Task: estimate the r2SCAN+rVV10 result for Ir3AuBi8 in R-3.
Answer: E_f 0.01 eV atom⁻¹

Task: estimate the r2SCAN+rVV10 result for Li7Ga9S16 in P1.
Answer: calculated E_gap 1.84 eV

Task: estimate the PBEsol result for the LiCaCuAl (1 1 0) surface in F-43m.
Answer: work function 2.89 eV

Q: What does r2SCAN+rVV10 give for SrY6ThON7 in P4/mmm?
A: The elastic shear modulus is 109 GPa and the E is 266 GPa.

When AlTaO4 (C2/m) is measured, the volume is 11.73 Å³/atom (diffraction).
Q: What does r2SCAN give for aluminum tantalate in P-421m?
A: The cell volume per atom is 10.3 Å^3/atom.

Q: What does r2SCAN give for HfTi4N5 in I4/m (anion: N)?
A: The reaction energy for hydrolysis to NH3 is -1.79 eV per H₂O.

Task: estimate the r2SCAN result for K2(NO2)(NO3) in P-1.
Answer: cell volume per atom 16.7 Å^3/atom

Q: What does r2SCAN give for CoScTe in F-43m?
A: The E_f is -0.77 eV atom⁻¹.

Task: estimate the r2SCAN result for MnAuS2 in P-6m2.
Answer: elastic shear modulus 28 GPa and E 73 GPa

Task: estimate the G0W0 from r2SCAN (with r2SCAN's spin-orbit coupling added) result for Ca3GeSe3S in P21.
Answer: calculated smallest direct gap from G0W0 with spin-orbit coupling 2.03 eV and calculated energy difference between the lowest direct and fundamental quasiparticle gaps (G₀W₀ including spin–orbit coupling) 0.02 eV

Task: estimate the r2SCAN result for MnTiN2 in P2/c.
Answer: elastic shear modulus 98 GPa and E 252 GPa

Q: What does r2SCAN give for Pt3Ga2Si4 in C2/m?
A: The D_calc is 9.48 g/cm^3, the decomposition energy ΔE_d (compound minus competing phases) is -12 meV per atom, the atomisation energy per atom is 5.15 eV atom⁻¹ and the electronic density of states at the Fermi level N(E_F) is 0.20 per eV per atom.

Task: estimate the r2SCAN+rVV10 result for the Cs2NaAlAs2 (1 0 0) surface in Ibam (remark: a learned potential puts a cut that couldn't be used 0.08 J/m² lower).
Answer: ionization potential (semilocal DFT) 2.55 eV and EA (semi-local DFT) 0.80 eV

Task: estimate the r2SCAN+D4 result for Bi3Te2Se in P-3m1.
Answer: K_0 30 GPa

Task: estimate the r2SCAN result for Ba4O3 in Cmcm.
Answer: cell volume per atom 23.5 Å^3/atom

Task: estimate the PBEsol result for Bi3O4F in I23.
Answer: E_f -1.46 eV atom⁻¹